MACE-MPA-0 (machine-learned potential) predicts that NbTa7C2N2 (space group Pm, #6) ((010) biaxial strain, ε = -1.2%) has a volume of 13.4 Å³ per atom.
DFT (PBEsol) predicts that vacancy-ordered double perovskite cesium hexachlorotungstate(IV) has a volume of 28.8 Å³ per atom. Experiment gives it a volume of 29.87 Å³/atom (293 K, diffraction).
SevenNet-0 (machine-learned potential) predicts that intermetallic Ir2Co3Ni (space group C2/m, #12) (uniaxial strain ε = +1.2% along [001]) has a volume of 12.2 Å³ per atom.
GFN1-xTB (tight binding) gives ordered WS1.5Se0.5 (space group Cm, #8) a volume of 17.3 Å³ per atom.